Calculated properties

DFT (LDA) predicts that rhombohedral Pb3SiO6 in No. 148 has a mean atomic volume of 12.1 Å³ per atom.
Experiment gives PdCu (Pm-3m) a volume of 13.34 Å³/atom (diffraction). PET-OMAD-S (machine-learned potential) gives PdCu in R-3m a mean atomic volume of 13.1 Å³ per atom.
hybrid DFT (HSE06) predicts that rhombohedral LiCu4I5 in No. 166 has a mean atomic volume of 24.4 Å³ per atom.
r²SCAN+D3(BJ)+SOC predicts that orthorhombic SnSTe in No. 24 (-2% uniaxial strain along [100]) has a mean atomic volume of 33.3 Å³ per atom.
PET-OMat-S (machine-learned potential) predicts that Cd2Mg2STe2Se in Amm2 has a mean atomic volume of 30.7 Å³ per atom.
DFT (r2SCAN) gives trigonal FeInBaF6 in No. 156 a mean atomic volume of 15.0 Å³ per atom.
MACE-MPA-0 (machine-learned potential) predicts that Mg3Y4Al in P4/mmm has a mean atomic volume of 26.5 Å³ per atom.
DFT (r2SCAN) gives orthorhombic SnHgSe in No. 67 a mean atomic volume of 27.6 Å³ per atom.
PET-MAD-S 1.6 (machine-learned potential) predicts that tetragonal AgLaTe in No. 129 (+0.75% uniaxial strain along [100]) has a mean atomic volume of 30.1 Å³ per atom.
r²SCAN+SOC predicts that tetragonal W4Ta in No. 87 has a mean atomic volume of 16.3 Å³ per atom.
SevenNet-l3i5 (machine-learned potential) predicts that rhombohedral GaLaF6 in No. 148 (remark: doubtful) has a mean atomic volume of 19.2 Å³ per atom.
Experimentally, unstrained Pt3Zr (Pm-3m) has a volume of 15.88 Å³/atom (diffraction). DFT-PBEsol gives L12 Pt3Zr (+0.75% biaxial strain in the (001) plane) a mean atomic volume of 16.1 Å³ per atom.
DFT (r2SCAN) predicts that tetragonal ordered Hg0.5Zn0.5Se in No. 115 (at 4.5 GPa) has a mean atomic volume of 24.3 Å³ per atom.
rVV10 gives monoclinic hafnium triselenide in No. 11 (+0.75% uniaxial strain along [010]) a mean atomic volume of 24.5 Å³ per atom.
BEEF-vdW predicts that monoclinic RbCsO2Cl in No. 8 has a mean atomic volume of 31.8 Å³ per atom.
N12 gives tetragonal Al3AgFe2 in No. 123 a mean atomic volume of 13.0 Å³ per atom.